Calculations on WSe₂ (tungsten diselenide) (P6₃/mmc) (in the WS₂ lattice) with rev-vdW-DF2 yield a C33 of 169.9 GPa, a C44 of 51.14 GPa and a Poisson's ratio (Voigt–Reuss–Hill average) of 0.231. In the lab, WSe2 (2H, P63/mmc) shows a C33 of 52.1 GPa (few layers, 300 K, Raman spectroscopy with linear chain analysis) and a C44 of 18.6 GPa (few layers, 300 K, Raman spectroscopy with linear chain analysis).

With DFT (PBEsol), we obtain for NbSi₃C₄ (P4̄m2) a C33 of 343.2 GPa, a C44 of 95.00 GPa, a Poisson's ratio (Voigt–Reuss–Hill average) of 0.305, a vL (polycrystal) of 8.991 km s⁻¹, an isotropic aggregate VS of 4.760 km s⁻¹ and an elastic-constant Debye temperature TD of 706.6 K.